Computed values

Al1 Co1 Cu1 (Imma), external pressure of 8 GPa by EAM (force field) => V/N 12.9 Å³ per atom
WZ GaAs, +1.2% uniaxial deformation along [112̄0] by PET-OMAD-S (machine-learned potential) => lowest zone-center optical phonon frequency (negative if imaginary) 52.46 cm-1
O3 Pb1 Ta1 (Pm3̄m) by optB88-vdW (remark: without LO-TO splitting) => highest-frequency Γ mode without LO–TO splitting 542 cm-1
Ge1 O8 Si3 (C2) by DFT-PBE => calculated band gap E_g 5.02 eV
As1 Ga2 In1 P2 (P3m1), external pressure of 6 GPa by DFT-HSE06 => calculated band gap E_g 1.41 eV
Os2 Si2 Th1 (I4/mmm), +3% uniaxial deformation along [001] by DFT-r2SCAN => V/N 17.7 Å³ per atom
Ba2SrSn3O9 (Cmmm) by DFT-PBE => ρ_calc 6.666 g/cm³, mean nearest-neighbor separation 2.241 Å, a-axis lattice constant 5.876 Å, unit-cell edge length b 17.61 Å, unit-cell parameter c 4.152 Å, avg. NN distance at the Sn site (6 neighbors) 2.077 Å
As1 Ga1 In3 P1 Sb2 (Pmm2), uniaxial ε_[001] = -3%, ε_⊥ = 0 by DFT-PBEsol => total energy per atom referenced to zero strain 6.572 meV/atom, stress along the uniaxial loading direction (positive for tension) -2.386 GPa
Nb1 O10 Ta1 V2 (Amm2), ε_biax = +3% in the (001) plane, all other strains zero by SevenNet-l3i5+D3(BJ) (machine-learned potential) => total energy per atom referenced to zero strain 15.80 meV/atom, avg. in-plane stress (+ = tension) 5.106 GPa
In3 P2 Sb1 (I4̄m2), ε_biax = -1.5% in the (110) plane by DFT-r2SCAN => total energy per atom referenced to zero strain 3.398 meV/atom, avg. in-plane stress (+ = tension) -1.285 GPa
CsCoAsO4 (Pna21) by PBE+U => magnetic moment per atom 0.00 μB/atom
SrGeO3 (R32), at 20 GPa by GLLB-SC => calculated band gap E_g 3.95 eV [observed: SrGeO3 (cubic perovskite, Pm-3m) at ambient pressure: band gap 2.7 eV]
Co1 Ni2 Si6 (Immm) by DFT-r2SCAN => a-axis lattice constant 3.779 Å, unit-cell edge length b 5.334 Å, unit-cell parameter c 11.34 Å, ρ_calc 5.008 g/cm³, mean nearest-neighbor separation 2.301 Å, minimum first-shell distance around Co 2.293 Å
Hf1 O8 Ti3 (Cm), shear strain of +1.2% between the [001] and [010] directions by DFT-HSE06 (remark: doubtful: the k-points may have missed a band edge, or a crossing of bands) => calculated minimum direct band gap 4.656 eV
Ge1 O7 Si1 Y2 (Cm), ε_biax = +1% in the (010) plane by DFT-PBE => a-axis lattice constant 7.054 Å, unit-cell edge length b 9.053 Å, unit-cell parameter c 4.942 Å, ρ_calc 4.205 g/cm³, mean nearest-neighbor separation 1.799 Å, minimum first-shell distance around Ge 1.757 Å
Re4 S1 Te7 (P3m1) by rev-vdW-DF2 => ΔE_f 0.17 eV atom⁻¹